First-principles data

PtMn2Fe (P4/mmm, #123); DFT (PBEsol) (remark: doubtful); elastic constant C12: 175.4 GPa; elastic constant C13: 127.7 GPa; elastic constant C33: 351.2 GPa; elastic constant C44: 201.4 GPa; largest spin moment on one atom: 1.914 μB; Poisson's ratio (Hill average): 0.204
ordered Mg0.5Zn0.5O (R3m, #160), -4.5% uniaxial strain along [11-20], other dimensions held; r2SCAN meta-GGA; theoretical smallest direct gap: 2.226 eV; vs measured: Mg0.5Zn0.5O (alloy, P63mc): band gap 4.5 eV (film)
Au2PtHf (P4/mmm, #123); HSE06 hybrid DFT; elastic Debye temperature: 74.16 K
TiMo3 (Immm); DFT (PBEsol); phonon-limited resistivity at 300 K: 7.9 μΩ cm
PdCa2O4 (Cmmm, #65); vdW-DF3-opt1; electron effective mass: 1.25 electron masses
Li2Sr2PAs (P-6m2); DFT (PBEsol); bulk modulus: 45 GPa
Al4NP2Bi (P-4m2, #115); HSE06 hybrid DFT; volume: 19.4 Å³ per atom
NbCrSr2O6 (C2/m, #12), +3% uniaxial strain along [010], other dimensions held; r2SCAN meta-GGA (remark: not the ground state); lowest optical phonon at the zone centre (negative if imaginary): -41.31 cm⁻¹
AlCoRuMn (F-43m, #216); DFT (PBEsol) (remark: without LO-TO splitting); highest zone-center phonon: 349 cm⁻¹
Sn3CdTeSSe2 (Amm2, #38); DFT-LDA; volume: 25.8 Å³ per atom
Zr2CN (P3m1); r2SCAN meta-GGA; formation energy: -1.55 eV per atom
ordered Mg0.5Cd0.25Hg0.25Te (I-4, #82); HSE06 hybrid DFT; formation energy: -0.74 eV per atom
Ga2InAg3O6 (C2/m, #12); PET-OMAD-S (machine-learned potential); bulk modulus: 137 GPa
GaCdAsS (R3m, #160); TASK; theoretical smallest direct gap: 1.694 eV
Hg3ZnSeS2Te (Cm); DFT (PBEsol); highest zone-centre vibration of the computed cell: 274.5 cm⁻¹; energy of mixing from Hg3ZnS3Te and Hg3ZnSe3Te in the R3m structure: 2.393 meV/atom
Cu3Ti (Pm-3m, #221); r2SCAN+rVV10; volume: 12.9 Å³ per atom
Zn2BeSTe2 (P63mc, #186); PBEsol+D3(BJ); electron effective mass: 0.17 electron masses
In2Al2P3Sb (Cm); r2SCAN meta-GGA; lowest optical phonon at the zone centre (negative if imaginary): 55.97 cm⁻¹
W6Ge2P (P-62m, #189); optB86b-vdW; density of states within about 0.2 eV of the Fermi level: 0.794 states/eV per atom
AlPtSi (F-43m, #216); r2SCAN meta-GGA (remark: doubtful: two programs disagree under PBEsol); phonon-limited resistivity at 300 K: 9.5 μΩ cm
MgGeZn2S4 (Pmm2, #25); HSE06 hybrid DFT; theoretical band gap: 2.09 eV
Co4NiTa (F-43m, #216); DFT-LDA; magnetic moment: 0.62 μB per atom
brownmillerite In2Sr2O5 (Ima2, #46), +2% uniaxial strain along [001], other dimensions held; DFT (PBEsol); energy relative to the unstrained cell: 3.192 meV/atom; uniaxial stress, positive in tension: 3.284 GPa
niobium trialuminide (R-3m, #166); PET-OMAD-S (machine-learned potential); Poisson's ratio (Hill average): 0.333; longitudinal speed of sound in a polycrystal: 6.018 km/s; transverse speed of sound in a polycrystal: 3.014 km/s; elastic Debye temperature: 403.4 K
InAl3PAs3 (Pmm2), -3% uniaxial strain along [010], other dimensions held; r2SCAN meta-GGA; lowest optical phonon at the zone centre (negative if imaginary): 58.82 cm⁻¹; mean electronic relative permittivity: 8.591; long-wavelength refractive index (mean over directions): 2.931
PbMgCs2S4 (I-42m, #121); HSE06 hybrid DFT; volume: 31.1 Å³ per atom
ThCs2Cl4I2 (C2/m, #12); r2SCAN meta-GGA (remark: doubtful); hole mass (harmonic mean over directions): 4.851 m_e
Zr2Mo3Ir (R-3m), +4.5% shear strain between [11-20] and [1-100]; AM05; density of states within about 0.2 eV of the Fermi level: 0.759 states/eV per atom; energy relative to the unstrained cell: 7.856 meV/atom; shear stress: 3.169 GPa
Ba4Pt2ZnCuSb4 (Imm2); r2SCAN meta-GGA; lowest optical phonon at the zone centre (negative if imaginary): 49.99 cm⁻¹
InCdAlO4 (R3m, #160); DFT (PBEsol); volume: 12.2 Å³ per atom
TaHfN (P3m1, #156); TM; volume: 14.2 Å³ per atom
Sn2Ag2Ba (I4/mmm, #139), +1.5% biaxial strain in the (100) plane, other dimensions held; HSE06 hybrid DFT; theoretical band gap: 0.00 eV